First-principles data

1. Ge3La2Ni4Zn (P-4m2): r²SCAN V/N 17.0 Å³ per atom
2. Ge2Ru2Y (I4/mmm): r²SCAN V/N 17.6 Å³ per atom; vs observed: volume 17.56 Å³/atom (diffraction)
3. Cu2PTi (I4_1/amd): r²SCAN V/N 12.7 Å³ per atom
4. CdGa4As4Se (R3m): r²SCAN V/N 23.8 Å³ per atom
5. Nb6PdRh (Pm-3): r²SCAN V/N 17.2 Å³ per atom
6. lithium samarium double tungstate (I-4): r²SCAN V/N 12.7 Å³ per atom
7. CuSb3Ti2 (P-4m2): r²SCAN V/N 19.8 Å³ per atom; vs observed: volume 22.18 Å³/atom (diffraction)
8. Al2Ga3La3O14Sn (P321): r²SCAN V/N 13.1 Å³ per atom
9. Sr3Mg8Mn(PO4)8 (P-3): PBE0 V/N 13.5 Å³ per atom
10. BiS3Sb (Pnma): r²SCAN+rVV10 V/N 25.0 Å³ per atom
11. Ba9Ca17O27Sc (P3m1): r²SCAN0 V/N 15.6 Å³ per atom
12. Mn2Ni5Si (Pbam): r²SCAN V/N 11.3 Å³ per atom
13. ZrRhGa (P-62m): r²SCAN V/N 16.9 Å³ per atom
14. CoSc5 (C2/m): r²SCAN V/N 22.3 Å³ per atom
15. InLuO3 (P6_3cm): r²SCANh V/N 13.5 Å³ per atom
16. CuRh2Sn2 (Pmma): r²SCAN+rVV10 V/N 17.0 Å³ per atom
17. ordered In0.5Ga0.5Bi (P4/nmm): r²SCAN+rVV10 V/N 28.8 Å³ per atom
18. Ga2Sc3Zn (P-3m1): r²SCAN V/N 18.5 Å³ per atom
19. 2H beta-gallium monoselenide: optB88-vdW V/N 25.5 Å³ per atom; vs observed: volume 24.24 Å³/atom (diffraction)
20. Ga31O45(BO3) (P1): r²SCANh V/N 9.3 Å³ per atom
21. BTON (P4/mmm): r²SCAN V/N 13.8 Å³ per atom
22. Fe7Mn2 (P-3m1): r²SCAN V/N 12.5 Å³ per atom
23. vanadium(III) oxide bromide (Pmmn): r²SCAN+rVV10 V/N 17.9 Å³ per atom; vs observed: volume 17.92 Å³/atom (diffraction)
24. Ag4Al4Sc3 (Immm): r²SCAN V/N 18.4 Å³ per atom
25. B2O6SnZr (R-3): HSE V/N 12.2 Å³ per atom
26. CsCu2Lu3Te6 (C2/m): r²SCAN+rVV10 V/N 31.0 Å³ per atom
27. Cu3FeS4 (I-42m): HSE V/N 18.2 Å³ per atom
28. Al3La2Pd4 (Cmce): GGA-PBEsol V/N 18.7 Å³ per atom
29. AuS2Ta14 (R-3): r²SCAN V/N 17.3 Å³ per atom
30. AuGeNa (Imm2): r²SCAN V/N 20.1 Å³ per atom; vs observed: volume 20.09 Å³/atom (diffraction)
31. Be8Cd8O15S (C2): r²SCANh V/N 10.7 Å³ per atom
32. LaYBi (I4/mmm): r²SCAN V/N 33.0 Å³ per atom